[PBE] calcite-type GaBO3: lattice parameter along the a axis = 4.628 Å, c-axis length = 14.437 Å; vs experimental value: a = 4.566, c = 14.176 Å (single crystal, 100 K, single-crystal X-ray diffraction)
[r2SCANh] Cd2 Eu1 P2 in P-3m1: lattice parameter along the a axis = 4.332 Å, c-axis length = 7.164 Å; vs experimental value: a = 4.325, c = 7.177 Å (trigonal CaAl2Si2-type, 298 K, XRD)
[vdW-DF2] Y5Sn3 in P63/mcm: lattice parameter along the a axis = 9.117 Å, c-axis length = 6.721 Å; vs experimental value: a = 8.902, c = 6.536 Å (diffraction)
[r2SCAN+D3] sylvite (KCl): lattice parameter along the a axis = 6.238 Å; vs experimental value: a = 6.29 Å (face-centered cubic, powder)
[PBE0] ferruccite (NaBF4) in Cmcm: lattice parameter along the a axis = 6.886 Å, b-axis length = 6.256 Å, c-axis length = 6.862 Å; vs experimental value: a = 6.842, b = 6.272, c = 6.795 Å (293 K, synchrotron powder XRD, on the paper's own axes)
[r2SCAN] Cs1 I3 Sn1 in Pnma (remark: it relaxed far from the starting structure): lattice parameter along the a axis = 8.866 Å, b-axis length = 12.431 Å, c-axis length = 8.581 Å; vs experimental value: a = 10.35, b = 4.763, c = 17.684 Å (300 K, diffraction, on the paper's own axes)
[r2SCAN] Ag2 Y1 in I4/mmm: lattice parameter along the a axis = 3.715 Å, c-axis length = 9.226 Å; vs experimental value: a = 3.701, c = 9.201 Å (MoSi2 type)
[r2SCAN] tetragonal KO2 in I4/mmm: lattice parameter along the a axis = 3.861 Å, c-axis length = 6.624 Å; vs experimental value: a = 5.7 Å (C11, CaC2 type, face-centred tetragonal cell)